{"compound": "CsPbBr3", "space_group": "Cmcm", "system": "+2% uniaxial strain along [100]", "method": "revPBE0", "computed bandgap [eV]": 4.32}
{"compound": "tantalum disilicide", "space_group": "C2/m", "system": "uniaxial strain ε = -3% along [001]", "method": "DFT-r2SCAN", "computed bandgap [eV]": 0.00, "expt.": "unstrained TaSi2 (P6422): band gap = 0 eV (a metal, no gap)"}
{"compound": "HfTa₂Te₆ (hafnium tantalum telluride)", "space_group": "C2/m", "system": "external pressure of 2 GPa", "method": "r2SCAN+D3(BJ)", "volume [Å³/atom]": 26.5}
{"compound": "C₁₂H₂₈NiP₂Se₄", "space_group": "P2₁/c", "system": "external pressure of 6 GPa", "method": "r2SCAN+rVV10", "length of lattice vector a [Å]": 8.591, "b-axis lattice constant [Å]": 9.729, "unit cell dimension c [Å]": 11.90, "ρ_calc [g/cm³]": 2.614, "mean nearest-neighbor separation [Å]": 1.235, "shortest P–neighbor distance in the first coordination shell [Å]": 1.791, "expt.": "C12H28NiP2Se4 (P21/c): a = 9.287 Å (single crystal, 100 K, single-crystal X-ray diffraction, on the paper's own axes)"}
{"compound": "anhydrous copper nitroprusside (CuFeC₅N₆O)", "method": "DD-RSH-CAM", "strong-absorption edge at α = 10 × 10⁴ cm⁻¹ [eV]": 7.521, "reflectance at 589 nm [%]": 4.356, "refractive index at 589 nm": 1.528, "imaginary part of the refractive index at 589 nm": 0.000, "refractive index at 193 nm": 1.742, "imaginary part of the refractive index at 193 nm": 0.004}
{"compound": "C5H3Cl2N", "space_group": "Fmm2", "method": "evGW@r2SCAN", "computed direct band gap [eV]": 7.461}
{"compound": "Au5Si3", "space_group": "P4/mmm", "method": "DFT-HSE06", "computed bandgap [eV]": 0.00}
{"compound": "C4H6N4O3S2", "space_group": "P-1", "system": "at 6 GPa", "method": "r2SCAN+D3(BJ)-ATM", "computed bandgap [eV]": 3.24}